Q: What does r²SCAN give for Nb2CSn MAX phase?
A: The lattice constant a is 3.270 Å and the lattice constant c is 13.75 Å.
Experiment gives Nb2CSn (P63/mmc) a = 3.243, c = 13.774 Å (293 K, powder XRD).

Task: estimate the PBE result for SnSiGe2 (space group R3m, rhombohedral).
Answer: lattice constant a 4.175 Å, lattice constant c 20.54 Å, density 4.693 g/cm³, mean distance to the nearest neighbour 2.493 Å and shortest distance between two atoms other than H 2.421 Å

Task: estimate the r²SCAN result for a Hg substitutional on Ga (Hg_Ga) (site 1 of 2) in Al2GaSb3 (space group P3m1, trigonal) (1 in 6).
Answer: lattice constant a 4.348 Å, lattice constant c 21.65 Å, mean distance from the doped site to its 4 nearest neighbours 2.776 Å and change in volume per atom 0.760 %

Q: What does PBEsol give for GeSi3 (space group R3m, rhombohedral) (under +1.5% of biaxial strain in the (0001) plane ({111} on the underlying cubic axes))?
A: The lattice constant a is 3.938 Å and the lattice constant c is 18.93 Å.